{"formula": "double perovskite Ba2YSbO6", "sg": "Fm-3m", "xc": "HSE06", "computed minimum direct band gap [eV]": 5.833}
{"formula": "GaBr2I", "sg": "P63/mmc", "case": "-1.5% biaxial strain in the (11-20) plane", "xc": "TPSS", "computed minimum direct band gap [eV]": 1.351}
{"formula": "ordered Cd0.2Zn0.8S0.4Te0.6", "sg": "R3m", "xc": "optB88-vdW", "computed minimum direct band gap [eV]": 0.270}
{"formula": "Be3S5Zn2", "sg": "R3m", "xc": "PBEsol", "computed minimum direct band gap [eV]": 3.099}
{"formula": "orthorhombic lanthanum tantalate", "xc": "r²SCAN+SOC", "computed minimum direct band gap [eV]": 3.905}
{"formula": "molybdic oxide (MoO3)", "sg": "P6_3", "xc": "HSE06", "computed minimum direct band gap [eV]": 3.886, "measured": "MoO3 (orthorhombic alpha-MoO3, Pnma): smallest direct gap = 3.2 eV (nanostructure, diffuse reflectance spectroscopy)"}
{"formula": "wurtzite boron phosphide", "case": "(10-10) biaxial strain, ε = +0.5%", "xc": "PBEsol+D3(BJ)", "computed minimum direct band gap [eV]": 2.665, "measured": "BP (F-43m): smallest direct gap = 4.25 eV (film, photo- and electroreflectance)"}
{"formula": "cubic BaZrO3", "sg": "Pm-3m", "case": "+1.5% shear strain between [110] and [001]", "xc": "HISS+SOC", "computed minimum direct band gap [eV]": 5.667, "measured": "unstrained BaZrO3 (cubic perovskite, Pm-3m): smallest direct gap = 5.3 eV (Γ-Γ)"}
{"formula": "ordered WS0.75Se1.25", "sg": "P3m1", "case": "(0001) biaxial strain, ε = +1.2%", "xc": "TASK", "computed minimum direct band gap [eV]": 0.538}
{"formula": "As3Ga5InP3", "sg": "P3m1", "xc": "HSE06", "computed minimum direct band gap [eV]": 1.116}
{"formula": "Na3HF2", "sg": "Immm", "xc": "GW (G0W0@r²SCAN)", "computed minimum direct band gap [eV]": 9.310}
{"formula": "ordered Sc0.2In0.6Ga0.2N", "sg": "R3m", "case": "(0001) biaxial strain, ε = -2.25%", "xc": "MS2", "computed minimum direct band gap [eV]": 0.492}
{"formula": "BeHg2Te4Zn", "sg": "R3m", "case": "(10-10) biaxial strain, ε = +1.2%", "xc": "GW (G0W0@r²SCAN)", "computed minimum direct band gap [eV]": 0.704}
{"formula": "delafossite silver indium oxide", "sg": "R-3m", "case": "uniaxial strain ε = -1% along [11-20]", "xc": "HSE06", "computed minimum direct band gap [eV]": 2.601, "measured": "unstrained AgInO2 (3-layer polytype, R-3m): smallest direct gap = 3.0 eV (powder, diffuse reflectance)"}
{"formula": "ordered Rb2S0.5Se0.5", "sg": "P4/mmm", "xc": "evGW@r²SCAN", "computed minimum direct band gap [eV]": 4.174}
{"formula": "titanium nitride bromide (TiNBr)", "sg": "R-3m", "case": "uniaxial strain ε = -1% along [11-20]", "xc": "HSE06+D3(BJ)", "computed minimum direct band gap [eV]": 2.229, "elastic strain energy [meV per atom]": 0.757, "uniaxial stress (+ tensile, − compressive) [GPa]": -1.600}
{"formula": "Al2As3Ga", "sg": "P31m", "case": "in the unit cell of GaAl2P3", "xc": "HSE06", "computed minimum direct band gap [eV]": 2.411}
{"formula": "Al3BN2P2", "sg": "P-4m2", "xc": "r2SCAN", "computed minimum direct band gap [eV]": 0.787}
{"formula": "bismuth metasilicate (Bi2SiO5)", "sg": "Cmc2_1", "case": "uniaxial strain ε = -1% along [100]", "xc": "HSE06", "computed minimum direct band gap [eV]": 3.962}
{"formula": "GaNbO4", "sg": "Pnc2", "xc": "M06", "computed minimum direct band gap [eV]": 5.629}
{"formula": "PbZn2SeTe2", "sg": "Cm", "case": "on the lattice of PbCd2SeTe2", "xc": "HSE06", "computed minimum direct band gap [eV]": 1.930}
{"formula": "AlBiO3", "sg": "C2/m", "xc": "DD-r²SCANH", "computed minimum direct band gap [eV]": 5.008}
{"formula": "copper zinc tin sulfide (Cu2ZnSnS4)", "sg": "P-42c", "xc": "HSE06", "computed minimum direct band gap [eV]": 1.292}
{"formula": "Be2Ge2P3Sb", "sg": "C2", "case": "on the lattice of Be2Ge2P3As", "xc": "r2SCAN", "computed minimum direct band gap [eV]": 0.946}
{"formula": "ordered FrBa0.5Sr0.5F3", "sg": "Fm-3m", "case": "(111) biaxial strain, ε = +2%", "xc": "HISS", "computed minimum direct band gap [eV]": 8.364, "elastic strain energy [meV per atom]": 2.685, "average in-plane stress (tensile positive) [GPa]": 0.915}
{"formula": "strontium trisulfide (SrS3)", "sg": "P-42_1m", "xc": "evGW0@r²SCAN", "computed minimum direct band gap [eV]": 3.273}
{"formula": "MgO6TeZr", "sg": "P312", "case": "(11-20) biaxial strain, ε = +2%", "xc": "HSE06", "computed minimum direct band gap [eV]": 4.372, "elastic strain energy [meV per atom]": 4.871, "average in-plane stress (tensile positive) [GPa]": 2.973}
{"formula": "tantalum(V) oxide (Ta2O5)", "sg": "C2/m", "case": "at 12 GPa", "xc": "HSE06", "computed minimum direct band gap [eV]": 3.687, "measured": "Ta2O5 (Amm2) at ambient pressure: band gap = 4.0 eV (powder, diffuse reflectance)"}
{"formula": "ordered GeS0.2Se0.2Te0.6", "sg": "Cm", "case": "(001) in-plane biaxial strain of +2%, no out-of-plane cell relaxation", "xc": "LDA", "computed minimum direct band gap [eV]": 0.541}
{"formula": "scheelite hafnium germanate", "case": "under uniaxial strain of +2.4% in the [100] direction, other dimensions fixed", "xc": "HSE06", "computed minimum direct band gap [eV]": 6.033}
{"formula": "cadmium diarsenide (CdAs2)", "sg": "Pna2_1", "xc": "M06-SX", "computed minimum direct band gap [eV]": 1.750}
{"formula": "chalcopyrite-type zinc silicon phosphide", "case": "(001) biaxial strain, ε = +1.5%", "xc": "DD-RSH-CAM", "computed minimum direct band gap [eV]": 1.799, "measured": "unstrained ZnSiP2 (chalcopyrite, I-42d): smallest direct gap = 2.96 eV (298 K, at Gamma)"}